In experiments on ZrO2 (P21/c), the volume is 11.70 Å³/atom (diffraction). According to PBEsol, monoclinic ZrO2 [P2_1/c] has an average volume per atom of 11.6 Å^3/atom. According to revTPSS, In4NP2Sb [P-4m2] (shear strain of +6.75% between the [001] and [100] directions) (remark: doubtful) has an electronic density of states near the Fermi level (within about 0.2 eV) of 0.078 states/eV per atom.